formula & space group & system & theory & remark & cell volume per atom [Å^3/atom] & measured \\
\hline
K$_3$YLu$_2$Te$_6$ & C2/m & - & HSE06 & - & 35.0 & - \\
RbLiI$_2$ & Cmcm & - & rSCAN & - & 40.4 & - \\
Mg$_3$Zn$_2$Se$_2$Te$_3$ & R3m & +2% biaxial strain parallel to (10$\bar{1}$0) & BLYP & - & 32.5 & - \\
GeSb3 & R-3m & - & r2SCAN & - & 28.9 & - \\
Ca2LaNbO6 & R3 & - & r2SCAN & - & 14.4 & - \\
HgMg$_3$Te$_4$ & Amm2 & under uniaxial strain of +2% in the [001] direction & r2SCAN+D4 & - & 33.9 & - \\
ZrTiB4 & P6/mmm & - & mBEEF & - & 9.3 & - \\
Cs$_2$RuO$_2$Cl$_4$ & I4/mmm & - & MACE-MPA-0 (machine-learned potential) & - & 33.3 & - \\
YCuGa$_5$ & P4/mmm & - & r2SCAN & - & 17.9 & - \\
Ta$_2$Pt$_2$In & I4/mmm & - & PBEsol & - & 17.5 & - \\
Nb$_5$Ga & P2/m & under uniaxial strain of +1.5% in the [100] direction & optPBE-vdW & - & 17.8 & - \\
Mg$_3$Zn$_3$Y$_4$Mn$_2$ & I4/mmm & - & HISS & - & 22.8 & - \\
cobalt monosulfide (CoS) & P4/nmm & - & rVV10 & - & 16.3 & CoS (P63/mmc): volume = 12.66 Å³/atom (diffraction) \\
MgPdCuGe & F$\bar{4}$3m & - & SCAN & - & 14.4 & - \\
Ga$_2$SiSe & I$\bar{4}$2d & -1% biaxial strain parallel to (100) & r2SCAN & - & 22.9 & - \\
YSc$_3$O$_8$ & Cm & +1.6% biaxial strain parallel to (010) & SevenNet-l3i5 (machine-learned potential) & - & 11.7 & - \\
Au$_3$Ag & P$\bar{6}$m2 & - & PET-MAD-S 1.6 (machine-learned potential) & - & 17.7 & - \\
Zr$_2$P$_2$O & C2/m & -2% biaxial strain parallel to (100) & HISS+SOC & - & 18.3 & - \\
FrIn$_2$Cl$_3$ & I4/mmm & - & PBEsol & - & 35.7 & - \\
AuSn & P6/mmm & - & HSE06 & doubtful: it relaxed to a cell whose proportions differ from the given one's by over 8% & 24.3 & AuSn (P63/mmc): volume = 22.35 Å³/atom (diffraction) \\
disodium diselenide (NaSe) & C2/m & - & r2SCAN & - & 24.3 & - \\
AgAl$_4$ & I4/mmm & - & PET-OMAD-S (machine-learned potential) & - & 16.2 & - \\
Co$_2$NiPt$_2$Cu & I4/mmm & - & PBEsol & - & 12.3 & - \\
CoGa$_2$ & P4/mmm & - & PBEsol & - & 14.5 & - \\
monoclinic indium orthotantalate & - & +0.5% biaxial strain parallel to (001) & PBEsol & - & 12.1 & unstrained InTaO4 (P2/c): volume = 11.98 Å³/atom (diffraction) \\
1T-PtSe2 & P-3m1 & - & r2SCAN+rVV10+SOC & - & 21.3 & volume = 20.18 Å³/atom (diffraction) \\
L1₁-ordered PtCu & - & +3% biaxial strain parallel to (11$\bar{2}$0) & HSE06 & - & 14.3 & - \\
Sc$_2$Rh$_3$In$_2$ & R$\bar{3}$m & - & HSE06 & - & 18.2 & - \\
Ga2FeAsS3 & Cm & - & PBEsol & not the ground state & 21.7 & - \\
VGa$_3$ & I4/mmm & - & r2SCAN+D3(BJ)-ATM & - & 14.2 & - \\
BaSrPdAg & Amm2 & +2% biaxial strain parallel to (001) & r2SCAN+SOC & - & 31.9 & - \\
KGeP & P3m1 & - & PET-OMat-S+D3(BJ) (machine-learned potential) & - & 24.8 & - \\